Calculated properties

Calculations on ottemannite (Sn$_{2}$S$_{3}$) (+0.5% uniaxial strain along [010]) with DFT-PBEsol yield an average volume per atom of 22.9 Å^3/atom. Measurements on unstrained Sn2S3 (Pnma) find a volume of 23.28 Å³/atom (diffraction).
Calculations on BaNiCl$_{6}$ (R$\bar{3}$m, No. 166) with r2SCANh yield an average volume per atom of 24.4 Å^3/atom.